Calculated properties

## MgHgTe₂ [I-42d, no. 122]
r2SCAN-L results
formation energy: -0.55 eV/atom

## CoPt₃ [C2/m, no. 12]
r²SCAN results
net spin moment: 0.78 Bohr magnetons per atom
lab value: Co0.25Pt0.75 (Pm-3m): saturation moment per atom 0.61 μB